Q: What does r2SCAN+rVV10 give for a (10-18)-oriented ZrAlSc4N4 surface [P63/mmc]?
A: The surface energy per unit area is 2.16 J/m^2.

Q: What does r²SCAN give for Hf2N2Po [C2/c]?
A: The shear elastic modulus is 38 GPa and the modulus of elasticity is 99 GPa.

Q: What does r²SCAN give for barium fluoride (BaF2) [P4/nmm]?
A: The calculated band-gap energy is 7.04 eV.
Experimentally, BaF2 (Fm-3m) has a band gap of 10.5 eV.

Task: estimate the derived from HSE06, and from the study of self-trapping (r2SCAN+rVV10, with the carrier's self-interaction removed) result for Cd(OH)Cl [P63mc].
Answer: calculated bandgap minus the depth of the self-trapped hole (STH) level 1.96 eV

Task: estimate the r²SCAN result for NaMgScMoO6 [C2].
Answer: volumetric mass density 3.48 g/cm³, decomposition energy (negative if stable) 166 meV per atom and cohesive energy 5.58 eV per atom

Q: What does r²SCAN give for Ni2Y3C4I [Amm2]?
A: The volumetric mass density is 5.88 g/cm³, the decomposition energy (negative if stable) is 107 meV per atom, the cohesive energy is 5.86 eV per atom and the total DOS at the Fermi energy is 0.45 per eV per atom.

Task: estimate the r²SCAN result for Pt4YBa [F-43m].
Answer: volumetric mass density 14.01 g/cm³, decomposition energy (negative if stable) 130 meV per atom, cohesive energy 5.72 eV per atom and total DOS at the Fermi energy 0.74 per eV per atom

Task: estimate the the study of doping limits (r2SCAN+rVV10, against HSE06's band edges) result for Sr3TaAs3O [Pnma].
Answer: n-type Fermi-level pinning position below the conduction band edge -0.50 eV and p-type Fermi-level pinning energy above the valence-band maximum -0.34 eV

Q: What does r²SCAN give for a neutral In vacancy in Sm3IrIn5 [P-62m] (In-rich)?
A: The ΔEf is 1.79 eV.

Q: What does r²SCAN give for a (100)-oriented BiSn2Pt2NiZr2Lu surface [C2221] (spin-restricted)?
A: The work function φ is 3.60 eV.

Task: estimate the r²SCAN result for OsTa3Si3 [Cmcm].
Answer: cell volume per atom 15.0 Å^3/atom

Q: What does r²SCAN give for a (001)-oriented ZrCuCsSe3 surface [Cmcm]?
A: The surface energy per unit area is 0.37 J/m^2.

Q: What does HSEsol give for Zn15Mg16SrTe32 [P-42m]?
A: The calculated band-gap energy is 2.43 eV.

Q: What does HSE06 give for Ra2P2S6 [P-1]?
A: The calculated band-gap energy is 3.75 eV.

Q: What does r²SCAN give for TiAl2Ge [Pmma]?
A: The cell volume per atom is 15.9 Å^3/atom.

Q: What does r2SCAN+rVV10 give for BaLaPd2 [Pmmn]?
A: The volumetric mass density is 7.36 g/cm³, the decomposition energy (negative if stable) is 9 meV per atom, the cohesive energy is 4.53 eV per atom and the total DOS at the Fermi energy is 0.71 per eV per atom.

Task: estimate the r²SCAN result for KZr2AsN2 [P-3m1].
Answer: net magnetization 0.00 μB per atom

Q: What does r²SCAN give for CeTe2O6 [P21/c]?
A: The net magnetization is 0.00 μB per atom.

Q: What does r²SCAN give for a (112)-oriented scheelite-type scandium vanadate surface [I41/a]?
A: The surface energy per unit area is 0.91 J/m^2.

Task: estimate the the study of adsorption in HSE06 (starting from r2SCAN's structures) result for a (0001) slab of calcium zirconate (CaZrO3) [R-3] (slab: large).
Answer: E_ads(F) from HSE06 1.67 eV

Task: estimate the r²SCAN result for NiMg2F6 [P42/mnm].
Answer: shear elastic modulus 51 GPa and modulus of elasticity 132 GPa

Task: estimate the HSE06 result for Si12AsN15 [P3].
Answer: cell volume per atom 10.8 Å^3/atom

Task: estimate the r²SCAN result for SnAlLiSiN4 [Pc].
Answer: shear elastic modulus 97 GPa and modulus of elasticity 242 GPa

Task: estimate the r2SCAN+rVV10 result for BiIrSb [P21/c].
Answer: shear elastic modulus 71 GPa and modulus of elasticity 177 GPa